DFT results

Crystal & Symmetry & System & observed & Theory & Remark & Result \\
\hline
rhombohedral ordered Ge0.125Si0.875C & R3m & -3% uniaxial strain along [0001] & - & DFT-PBE & - & mean transverse normal strain 0.311 % \\
KZn4As3 & P4/mmm & - & - & DFT-r2SCAN & - & density ρ 5.016 g/cm^3; mean nearest-neighbour distance 2.643 Å; a 4.125 Å; lattice constant c 10.22 Å; mean bond length between the K site and its 20 nearest neighbours 3.867 Å \\
alpha-PbO2-type TiO2 & - & -1.5% uniaxial strain along [001], other dimensions held & - & DFT-PBEsol & - & mean nearest-neighbour distance 1.859 Å; d_min(Ti–first shell) 1.859 Å; distance from Ti to its farthest first-shell neighbor 2.083 Å \\
LiAlO2 & P41212 & -0.5% biaxial strain in the (001) plane & unstrained LiAlO2 (P41212): volume 10.52 Å³/atom (diffraction) & DFT-PBEsol & - & mean atomic volume 10.4 Å3/atom \\
monoclinic Zr2NbCN2 & Cm & Cm order with 44% unlike pairs & - & DFT (LDA) & doubtful: it includes the strain energy of another functional's geometry & E_form -1.36 eV/atom \\
orthorhombic GaAlB2N4 & Amm2 & +1% uniaxial strain along [100] & - & DFT-PBEsol & - & harmonic mean of the directional hole effective masses 0.616 mₑ; strain-induced change in total energy 1.115 meV atom⁻¹; axial stress under uniaxial loading (tensile positive) 4.627 GPa \\
4H-Ge & P63/mmc & +0.75% biaxial strain in the (0001) plane & unstrained Ge (Fd-3m): volume 22.64 Å³/atom (298 K, diffraction) & Tersoff (force field) & - & mean atomic volume 22.9 Å3/atom \\
rhombohedral Sn2WSiO8 & R3m & at 2 GPa & - & HSEsol & - & calculated electronic band gap 3.06 eV \\
monoclinic ordered Cd0.625Hg0.375Te & Pm & Pm order with 33% unlike pairs & - & DFT-r2SCAN & - & a 8.023 Å; cell parameter along the b axis 4.644 Å; lattice constant c 15.21 Å; density ρ 6.402 g/cm^3; mean nearest-neighbour distance 2.841 Å; angle between the a and c axes of the conventional cell 90.00 ° \\
tetragonal Mg2ZnCdO4 & P-4m2 & +2% uniaxial strain along [110] & - & PET-OMat-S (machine-learned potential) & - & strain-induced change in total energy 1.069 meV atom⁻¹; axial stress under uniaxial loading (tensile positive) 1.283 GPa \\
rhombohedral perovskite KNbO3 & - & +1% uniaxial strain along [11-20] & - & DFT-PBEsol & - & mean transverse normal strain -0.306 % \\
B2 CoFe & Pm-3m & - & - & DFT-PBE & - & E_form -0.06 eV/atom \\
rhombohedral ZnSnO3 & R32 & at 5 GPa & - & DFT-r2SCAN & - & electron effective mass 0.23 mₑ \\
trigonal Sn3S5Se & P3m1 & -1% uniaxial strain along [11-20] & - & PBE+D3 & - & electron effective mass 0.38 mₑ \\
GaAl3N4 & P-43m & at 4 GPa & - & DFT-PBEsol & - & lowest zone-centre optic mode frequency (negative when imaginary) 243.2 1/cm; one-third of the trace of the high-frequency dielectric tensor 4.875; zero-frequency electronic refractive index (directional average) 2.208; ne − no 0.000 \\
rhombohedral InBi3Te3 & R3m & - & - & GFN1-xTB (tight binding) & without LO-TO splitting & highest-frequency Γ mode without LO–TO splitting 162 1/cm \\
LiGaGe & P63mc & +2% biaxial strain in the (0001) plane, other dimensions held & - & AM05 & - & calculated electronic band gap 0.00 eV \\
InGa3Se4 & P3m1 & - & - & PET-MAD-S 1.6+D3(BJ) (machine-learned potential) & - & E_form -0.67 eV/atom \\
CuAu-ordered Al0.5Ga0.5N & P-4m2 & +1% biaxial strain in the (001) plane & - & DFT-PBEsol & - & strain perpendicular to the (001) plane -1.134 % \\
rhombohedral InGaSeTe & R3m & +1.5% biaxial strain in the (0001) plane & - & PBEsol+D3(BJ) & - & mean atomic volume 27.9 Å3/atom \\
tetragonal Ba2InTaO6 & P4/mmm & -1.5% biaxial strain in the (110) plane & - & DFT-PBEsol & - & calculated electronic band gap 0.49 eV \\
hexagonal Be3In & P-6m2 & on the lattice of Be3Al & - & DFT-r2SCAN & doubtful: it relaxed to a cell whose proportions differ from the given one's by over 8% & electronic DOS in a window of about ±0.2 eV centered on the Fermi energy 0.387 states/eV per atom; Fermi velocity averaged over the Fermi surface 7.297 10⁵ m/s \\
Zr2NbN3 & Immm & - & - & DFT-PBE & - & electronic DOS in a window of about ±0.4 eV centered on the Fermi energy 0.378 states/eV per atom \\
trigonal TiCrSe2 & P-3m1 & - & - & DFT-PBE & doubtful & a 3.673 Å \\
B1 PbSe & - & +2% biaxial strain in the (111) plane, other dimensions held & unstrained PbSe (NaCl type, Fm-3m): electron mass 0.3 m_e (300 K, density-of-states) & DFT-PBE & - & electron effective mass 0.14 mₑ \\
L21 MnFe2Si & - & - & - & DFT-PBE & doubtful: it includes the strain energy of another functional's geometry & E_form -0.31 eV/atom \\
orthorhombic La2YAl3O9 & Cmmm & - & - & DFT-r2SCAN & - & harmonic mean of the directional hole effective masses 0.865 mₑ \\
trigonal Sn2SeCTe5 & P3m1 & - & - & SevenNet-0 (machine-learned potential) & doubtful: it includes the strain energy of another functional's geometry & E_form 0.42 eV/atom \\
monoclinic ordered NbAs0.25P0.75 & C2 & - & - & DFT-PBE & - & mean atomic volume 16.4 Å3/atom \\
NbN & Fm-3m & - & bulk modulus 292 GPa (single crystal, from measured single-crystal elastic constants) & DFT-r2SCAN & - & B0 324 GPa \\
monoclinic Mg3Cd4HgS8 & Pm & - & - & DFT (LDA) & - & E_form -0.94 eV/atom \\
SiGe & Ama2 & +2% uniaxial strain along [010] & - & GFN1-xTB (tight binding) & - & mean atomic volume 23.3 Å3/atom \\